- Hf4Bi3Te (Pmmn): r²SCAN+rVV10 particle elongation (Gibbs–Wulff construction) 1, Wulff shape flatness 3.24, area fraction of the dominant facet family in the Wulff shape 55 %, mean surface energy of the equilibrium morphology 0.51 J m-2, energy of formation of a 5 nm nanocrystal -0.285 eV/atom, ECS sphericity 0.73
- Mg2ScO3 (Immm): r²SCAN, with faces that a learned potential relaxed and DFT didn't 5 nm particle formation energy from slabs optimized with a machine learning potential rather than DFT -2.843 eV/atom
- Sc6FeAl2 (P-62m): DFT-r2SCAN maximum local magnetic moment 2.14 μB, Js 0.05 T, magnitude of the spin polarization at the Fermi level 27 %, ferromagnetic stabilization energy relative to the lowest competing magnetic order 28 meV per magnetic atom
- Mg8In7SbSe16S4 (P3m1), start: HSE06: GW (G₀W₀@HSE06) calculated energy gap 1.39 eV
- 4H-BaRhO3 (P63/mmc): DFT-r2SCAN maximum local magnetic moment 0.53 μB, Js 0.17 T, magnitude of the spin polarization at the Fermi level 98 %, ferromagnetic stabilization energy relative to the lowest competing magnetic order 17 meV per magnetic atom
- ZnS2O6F2 (P-3): DFT-r2SCAN ΔHf -1.65 eV/atom
- MgSc5N6 (C2/m): DFT-r2SCAN ΔHf -1.86 eV/atom
- Hf3Ni5(111) (Cmcm), no spin: DFT-r2SCAN vacuum work function 4.11 eV
- Mg2Ga2Se5 (P-3m1), neutral missing Se atom: DFT-r2SCAN change in total cell magnetization due to one vacancy 0.00 μB
- Ta5Ru6Rh (Immm): DFT-PBEsol ρ_calc 14.69 g/cm^3, signed distance to the hull of all other phases (positive above) 29 meV per atom, N(EF) 0.56 per eV per atom
- ordered AgGaSe0.5S1.5 (C2): DFT-r2SCAN ΔHf -0.61 eV/atom
- Cd5OS4 (I-4m2), Na at the Cd position: the study of a defect (r²SCAN, against HSE06's band edges, with one trapped carrier's self-interaction removed) defect formation energy for a midgap Fermi level, minimized over the allowed atomic chemical potentials 1.41 eV, mid-gap defect formation energy minimised over sites and allowed chemical potentials 1.41 eV
- BaGaGe (P63/mmc): r²SCAN+rVV10 B0 48 GPa
- ordered Hg0.75Zn0.25S (P-43m), element: Zn: r²SCAN, initial state alone average Zn 2p3/2 binding energy in the initial-state approximation 1019.99 eV, initial-state ΔEB of Zn 2p3/2 (max − min over sites) 0.00 eV
- MgS (F-43m): QSGW lowest direct quasiparticle bandgap at the QSGW level 6.33 eV
- Sr2Rh3P3(001) (Immm): BEEF-vdW, on RPBE's structures CO adsorption energy (BEEF-vdW) -1.28 eV
- LiGe2N3 (Cmc21): an optimally tuned hybrid with spin-orbit coupling calculated energy gap 4.88 eV [experiment: band gap = 4.16 eV]
- Sr2Hf3O8(100) (C2/m): DFT-r2SCAN γ_surf 0.83 J m-2
- Ca3Ga2O6(001) (Pc): DFT-r2SCAN γ_surf 0.80 J m-2
- Zr3Cu4Si2 (P-62m): DFT-r2SCAN shear modulus G 84 GPa, E 212 GPa
- SrPdGa2 (Cmcm), (112) surface: DFT-r2SCAN vacuum work function 3.52 eV
- SrNi2(AsO4)2(0001) (R-3): band alignment (HSE06, as a correction to r²SCAN+U) ΔEc relative to GaAs (HSE06) 2.21 eV, valence-band discontinuity ΔEv seen by holes from GaAs (HSE06 hybrid functional) 1.25 eV, HSE06 limiting barrier height from GaAs at the most stable surface 1.25 eV
- ZrGe11N16(010) (Pm): DFT-r2SCAN ionization potential (IP) 5.15 eV
- skutterudite Sn3Ir2S3 (R-3): DFT-HSE06 calculated energy gap 1.31 eV
- KZnSb (P63/mmc): r²SCAN+rVV10 magnetization M 0.00 μB/atom
- Ag24Mg7InF48 (P-1): DFT-r2SCAN (remark: the magnetic order is undecided) magnetization M 0.09 μB/atom
- Cu16Ga15CrSe24S8 (P1): DFT-r2SCAN (remark: the magnetic order is undecided) maximum local magnetic moment 2.95 μB, Js 0.03 T, ferromagnetic stabilization energy relative to the lowest competing magnetic order -1 meV per magnetic atom
- Ni2TiSi (P63/mmc), (0001) surface: DFT-r2SCAN (remark: on the Ti side of (0001), O next to Ti, H to Ni and Ti) energy barrier for H2O dissociation from the molecularly adsorbed state (r²SCAN) 0.08 eV, TS energy for H2O bond scission calculated with the r2SCAN meta-GGA -0.944 eV
- Hf3SnC2 (P63/mmc): DFT-r2SCAN shear modulus G 119 GPa, E 290 GPa
- Al7RhTi8N16 (P-1): DFT-r2SCAN ρ_calc 5.16 g/cm^3, signed distance to the hull of all other phases (positive above) 274 meV per atom, cohesive energy 5.96 eV/atom, N(EF) 0.40 per eV per atom
- Ba4CoNbO8 (Cmmm): DFT-r2SCAN ρ_calc 6.21 g/cm^3, signed distance to the hull of all other phases (positive above) -12 meV per atom, cohesive energy 5.78 eV/atom
- Sr9Sn3O2 (P-3m1), F at an interstitial site: a hydrogen-like model (on r²SCAN's band mass) (remark: a hydrogen-like estimate) donor transition level below the conduction band minimum 0.00 eV, distance of the deepest charge transition level from the closer band edge 0.00 eV